Simulation summary

When ZnMgGe2O6 (Pmc21, No. 26) is calculated with GGA-PBE, the lattice constant a is 7.397 angstrom, the length of lattice vector b is 5.055 angstrom and the cell parameter along the c axis is 5.155 angstrom. We ran mBJ on SnHf3Si2Ge2O16 (Pmm2, No. 25) and found that its electron effective mass is 0.44 m0. When CrAgP2Se6 (C2, No. 5) is calculated with rev-vdW-DF2, the average volume per atom is 23 Å^3/atom. When MoTaN2 (P-6m2, No. 187) is calculated with r²SCAN, the DOS within ~0.4 eV of EF is 0.430 states/eV per atom. We ran GGA-PBE on CuPt-ordered In0.5Ga0.5P and found that its lattice constant a is 4.053 angstrom and its cell parameter along the c axis is 19.93 angstrom. When ordered PtTe1.75S0.25 (P3m1, No. 156) is calculated with LDA (remark: doubtful: it includes the strain energy of another functional's geometry), the formation energy referenced to the P-3m1 phases of PtS2 and PtTe2 is 28.95 meV per atom. When ordered Mg0.5Zn0.5O(100) (Pmn21, No. 31) (8.3 Å film) is calculated with GGA-PBE, the surface energy is 1.1 J/m². When Co2Li (P63/mmc, No. 194) is calculated with r²SCAN (remark: doubtful: it includes the strain energy of another functional's geometry), the formation energy from the elements is 0.2 eV per atom. We ran PET-OMat-S (machine-learned potential) on Ta2ZrC3(100) (P21/m, No. 11) (11.1 Å film) and found that its surface energy is 2.9 J/m². When WC-type molybdenum monocarbide(11-20) (7.2 Å film) is calculated with PET-OMat-S (machine-learned potential), the surface energy is 3.5 J/m². We ran LDA on a free-standing 2D crystal of ordered InTe0.75S0.25 (remark: doubtful) and found that its ionization potential (IP) is 5.2 eV. When ordered Ga0.5Al0.5N(010) (Cm, No. 8) (4.8 Å film) is calculated with PET-OMAD-S (machine-learned potential), the surface energy is 2.2 J/m². When the neutral nitrogen interstitial (N_i) in LiC6 (P6/mmm, No. 191) (42-atom cell) is calculated with r2SCAN+D4 (remark: doubtful), the DOS within ~0.4 eV of EF is 0.167 states/eV per atom. We ran GGA-PBEsol on AlZr2N MAX phase(10-10) (11.2 Å film) and found that its DOS within ~0.2 eV of EF is 0.654 states/eV per atom. We ran GGA-PBE on the (010) surface of LiLa2RuO6 (P21/c) (5.8 Å film) (remark: not the ground state) and found that its magnetization M is 0.3 Bohr magnetons per atom. When zincblende boron phosphide(110) (11.3 Å film) is calculated with GGA-PBE, the E_vac − E_CBM is 5.3 eV. When a neutral In-on-Ga antisite in InGaO3 (R3c) (40-atom cell) is calculated with HSE06@PBE, the calculated width of the largest electronic gap close to EF is 3.006 eV and the calculated HOMO-LUMO energy gap ΔEHL is 3.006 eV. In experiments on undoped InGaO3 (β-Ga2O3 type, C2/m), the band gap is 3.3 eV (approximate). When a free-standing 2D crystal of H2CrO2 (Cmc21, No. 36) (2 layers) is calculated with r²SCAN (remark: not the ground state), the ionization potential (IP) is 2.7 eV. We ran GGA-PBE on the (010) surface of FeTi2P2Cl2 (Cm) (8.2 Å film) (remark: doubtful: it includes the strain energy of another functional's geometry) and found that its surface energy is 0.6 J/m². When a free-standing 2D crystal of CaAsTe3 (R-3, No. 148) (3 layers) is calculated with HSE06@PBE, the calculated electronic band gap is 1.2 eV. When a neutral V vacancy in rutile VO2 (P42/mnm) (24-atom cell, O-rich) is calculated with GGA-PBEsol, the formation energy E_f is -2.6 eV. When PdCo2(11-20) (P-3m1, No. 164) (6.6 Å film) is calculated with GGA-PBE, the surface energy is 1.8 J/m². When Ge2Si (Pm, No. 6) is calculated with HSE03, the calculated width of the largest electronic gap close to EF is 0.828 eV and the calculated HOMO-LUMO energy gap ΔEHL is 0.828 eV. We ran LDA on the neutral hydrogen interstitial (H_i) in hcp copper (36-atom cell) and found that its DOS within ~0.4 eV of EF is 0.306 states/eV per atom. When Ni7Co2Fe3 (P2/m, No. 10) is calculated with MEAM (force field), the incompressibility is 194 GPa. When ordered NbAs0.5P0.5(010) (Imm2, No. 44) (5.1 Å film) is calculated with GGA-PBEsol, the surface energy is 2.8 J/m². We ran HSE06@PBE on GaLiSSe(100) (Pmn21, No. 31) (5.8 Å film) and found that its calculated minimum direct band gap is 3.020 eV. When a neutral rhodium monovacancy (VRh) in rhodium trifluoride (R-3c, No. 167) (32-atom cell) is calculated with GGA-PBE, the calculated width of the largest electronic gap close to EF is 0.236 eV and the calculated HOMO-LUMO energy gap ΔEHL is 0.049 eV. When a neutral lithium monovacancy (VLi) in griceite (lithium fluoride) (32-atom cell, Li-rich) is calculated with r2SCAN+rVV10 (remark: doubtful: it includes the strain energy of another functional's geometry), the formation energy E_f is 7.4 eV. When Si7C (P-43m, No. 215) is calculated with LDA, the DOS within ~0.4 eV of EF is 0.085 states/eV per atom. We ran GGA-PBE on bismuth phosphide (R3m, No. 160) (remark: doubtful: the gap is so narrow that the bands may be crossed or inverted) and found that its calculated minimum direct band gap is 0.265 eV. We ran HSE on a free-standing 2D crystal of bismuth triiodide (P-31m, No. 162) (1 layer) and found that its ionization potential (IP) is 7.1 eV. In the lab, BiI3 (R-3) shows an ionisation energy of 6.3 eV (film, ultraviolet photoelectron spectroscopy).